When antimony(III) fluoride (SbF3) (R3m, No. 160) is calculated with r2SCAN+rVV10, the cell volume per atom is 15.8 Å³/atom. Experiment gives SbF3 (Ama2) a volume of 16.76 Å³/atom (diffraction).

When La4O5 (P2/m, No. 10) is calculated with r²SCAN, the cell volume per atom is 19.2 Å³/atom.

When HfSi6 (Cmcm) is calculated with r²SCAN, the cell volume per atom is 19.2 Å³/atom.

When Cs2Na2Tc2O3(PO4)2 (P-1, No. 2) is calculated with HSE06, the cell volume per atom is 15.6 Å³/atom.

When Sc2MoO6 (Pbca, No. 61) is calculated with r²SCAN, the cell volume per atom is 11.3 Å³/atom.

When MnOs2O6 (P42/mnm, No. 136) is calculated with r2SCAN+U, the cell volume per atom is 10.9 Å³/atom.

We ran r²SCAN on LiMg2Cr8GaC4 (Ama2, No. 40) and found that its cell volume per atom is 12.2 Å³/atom.

When Na2BaSiO4 (P213, No. 198) is calculated with r²SCAN, the cell volume per atom is 13.6 Å³/atom.

When V2RuAg (P4/nmm, No. 129) (no spin) is calculated with r²SCAN, the cell volume per atom is 14.3 Å³/atom.

When NiVTeS3 (P3, No. 143) is calculated with r2SCAN+rVV10, the cell volume per atom is 18.8 Å³/atom.

We ran r²SCAN on LaCu5Si (Cm) (no spin) and found that its cell volume per atom is 15.6 Å³/atom.

When BaLa2MnO6 (Immm, No. 71) is calculated with r2SCAN+U, the cell volume per atom is 15.5 Å³/atom.